Simulation summary

Formula	Symmetry	System	Theory	Remark	Result	experimental value
(110) tetragonal Pd4CuAl3 surface	P4/mmm	4.3-Å-thick slab	DFT-r2SCAN	-	electronic DOS in a window of about ±0.2 eV centered on the Fermi energy 0.411 states/eV per atom	-
hexagonal Cu2Si	P-62m	-	DFT-HSE06	-	electronic DOS in a window of about ±0.4 eV centered on the Fermi energy 0.198 states/eV per atom	-
monoclinic Sr6AgIn	C2/m	neutral Sr-site vacancy (13-fold site), pure-element reservoirs, 32-atom supercell	MS0	doubtful: it includes the strain energy of another functional's geometry	formation energy 1.56 eV	-
tetragonal FeGe2	I4/mcm	-	DFT (LDA)	-	electronic DOS in a window of about ±0.4 eV centered on the Fermi energy 0.610 states/eV per atom; spin polarization around the Fermi energy -29.11 %; largest local magnetic moment (spin contribution) 1.191 μB	ordered moment 1.2 μB (tetragonal Al2Cu type, for Fe)